Computed values

PBEsol gives fcc Cu ((110) plane strained biaxially by +1%) an electron-phonon resistivity at 300 K of 1.7 uOhm cm. Experimentally, unstrained Cu (fcc, Fm-3m) has a resistivity of 1.7 μΩ cm (bulk).

r²SCAN+D3(BJ)-ATM gives zinc-blende ZnSe (space group F-43m) (+1.5% [001] uniaxial strain) an E_strain of 0.817 meV/atom and a tension-positive uniaxial stress of 0.792 GPa.

HSE06 gives AlTiGe (space group P-62m) a density of states N(E) averaged over approximately E_F ± 0.2 eV of 0.274 states/eV per atom, a spin polarization P close to the Fermi level of -0.72 % and a max. atomic spin moment m_s of 0.487 μB.

r2SCAN predicts that YRbS2 (space group P-3m1) has an atomic volume of 27.7 Å³ per atom. Measurements on YRbS2 (R-3m) find a volume of 26.95 Å³/atom (302 K, diffraction).

LDA predicts that Sc6AsP2Se3 (space group C2/m) has a calculated energy gap of 0.00 eV.

PET-MAD-S 1.6 (machine-learned potential) gives YLaP2 (space group P4/mmm) a bulk modulus of 78 GPa.

AM05 gives Al2PdPt (space group Fm-3m) a lowest zone-centre optic mode frequency (negative when imaginary) of 107.8 cm^-1.

GW (G0W0@PBEsol) predicts that CaF2-type CoSi2 ([110]–[001] shear strain: +6.75%) has a density of states N(E) averaged over approximately E_F ± 0.2 eV of 0.378 states/eV per atom and a Fermi velocity averaged over the Fermi surface of 6.482 10⁵ m/s.

HSE06+D3(BJ) predicts that CdSrAsI (space group R-3m) has a calculated energy gap of 1.57 eV.

BEEF-vdW gives hexagonal Y2O3 (space group P-3m1) (+2.25% axial strain along [1-100] at fixed cross-section) a calculated direct band gap of 4.396 eV. As measured, unstrained Y2O3 (bixbyite, Ia-3) has a band gap of 5.5 eV.

rVV10 gives TlCl (space group Cmcm) an atomic volume of 30.4 Å³ per atom. Experimentally, TlCl (Pm-3m) has a volume of 29.68 Å³/atom (diffraction).

r2SCAN predicts that Ga3AlAs3Bi (space group R3m) has a calculated energy gap of 0.00 eV.

HISS predicts that MoW5 (space group Cmmm) has a calculated energy gap of 0.00 eV.

r2SCAN gives NaAlSTe (space group I212121) a formation enthalpy of -1.12 eV per atom.

HSE06 predicts that Zn4RbP2As (space group P4/mmm) (remark: without LO-TO splitting) has a highest phonon wavenumber at q = 0 (without LO–TO splitting) of 311 cm^-1.

PBEsol gives ScMgSe2 (space group P4/mmm) a lattice parameter along the a axis of 3.826 Å, a unit-cell edge length c of 5.480 Å, a crystallographic density D_x of 4.704 g cm⁻³ and a nearest-neighbor distance averaged over all atoms of 2.705 Å.